DFT results

NbSe2, two-dimensional crystal | MACE-MPA-0 (machine-learned potential) | energy of formation -0.86 eV per atom
Ni3PtGe2Si2 (#6) | MACE-MPA-0 (machine-learned potential) (remark: without LO-TO splitting) | top optical phonon 347 cm⁻¹
GeBi2S2Te2 (#119) | PET-OMAD-S (machine-learned potential) | volume 29.0 Å³ per atom
NiPS3 (C2/m), +2.4% uniaxial strain along [010] | PBE+D3(BJ) (remark: not the ground state) | longest distance from S to its first shell of neighbours 2.056 Å | mean transverse strain -0.529 %
ordered W0.25Mo0.75S2 (#44), -1% isotropic strain within the (010) plane | PBE+D3(BJ) | volume 17.0 Å³ per atom
MoHf2N3 (#71) | DFT-LDA | volume 10.7 Å³ per atom
TiSiO4 (#51) | GGA-PBE (remark: doubtful) | hole mass (harmonic mean over directions) 1.341 m_e
ordered Cd0.8Zn0.2Se0.2S0.8 (#8), ε_[010] = -1.2%, uniaxial | Stillinger-Weber (force field) | energy relative to the unstrained cell 1.110 meV/atom | uniaxial stress, positive in tension -1.235 GPa
CdSn4SeTe4 (I4mm) | GGA-PBEsol | density of states within about 0.2 eV of the Fermi level 0.122 states/eV per atom
1T-SnSe2, -1% isotropic strain within the (0001) plane | GW (G0W0 from LDA) | calculated smallest direct gap 1.492 eV [measured: unstrained SnSe2 (CdI2 type (C6), P-3m1): smallest direct gap 1.62 eV (direct transition, optical absorption)]
BiInCu3Pd (#187) | SCAN | density of states within about 0.2 eV of the Fermi level 0.331 states/eV per atom
ordered Sn0.5Ge0.5Bi2Se4 (#12) | GFN1-xTB (tight binding) (remark: without LO-TO splitting) | top optical phonon 221 cm⁻¹
barium monoferrite (BaFe2S4) (I4/m), +2% uniaxial strain along [100] | GGA-PBE | volume 22.6 Å³ per atom
ZrMn4Al8 (I4/mmm) | GGA-PBE | density of states within about 0.4 eV of the Fermi level 0.680 states/eV per atom
Sn3As4 (#176) | SCAN | calculated band gap 0.00 eV
zinc-blende InP (F-43m) | GGA-PBE | lattice constant a 5.947 Å | density 4.604 g/cm³ | mean distance to the nearest neighbour 2.575 Å | shortest distance from In to its first shell of neighbours 2.575 Å | longest distance from In to its first shell of neighbours 2.575 Å [measured: a = 5.86 Å (zinc blende, powder XRD), density 4.78 g/cm³ (single crystal, 298 K)]
ordered Hf0.4Zr0.2Ti0.4S2, two-dimensional crystal, uniaxial strain of -1% in the sheet plane, transverse to the shortest primitive vector | GGA-PBEsol (remark: doubtful) | mean electron mass 0.44 electron masses
V3IrO6 (#160), +1.5% isotropic strain within the (0001) plane | PET-OMAD-S (machine-learned potential) | energy relative to the unstrained cell 6.536 meV/atom | mean in-plane stress, positive in tension 3.608 GPa
cubic SnTe, under 6 GPa pressure | GGA-PBE | volume 29.1 Å³ per atom [measured: SnTe (Fm-3m) at ambient pressure: volume 31.45 Å³/atom (diffraction)]
B6P5N (Cm) | DFT-LDA | calculated smallest direct gap 1.756 eV
CuAu-ordered InGaSb2 (P-4m2), +3.6% shear strain between [110] and [001] | GGA-PBEsol | mean distance to the nearest neighbour 2.695 Å | shortest distance from In to its first shell of neighbours 2.790 Å | longest distance from In to its first shell of neighbours 2.811 Å
WMo2 (Fmmm), +2% biaxial strain in the (100) plane | CHGNet 0.3.0 (machine-learned potential) | energy relative to the unstrained cell 10.67 meV/atom | mean in-plane stress, positive in tension 4.847 GPa
GaZnPtLa (#160) | GGA-PBE | density of states within about 0.2 eV of the Fermi level 0.643 states/eV per atom | mean Fermi velocity 3.944 10⁵ m/s
ZrPCl (#156), +2.4% isotropic strain within the (0001) plane | GW (G0W0 from PBE) | calculated smallest direct gap 2.680 eV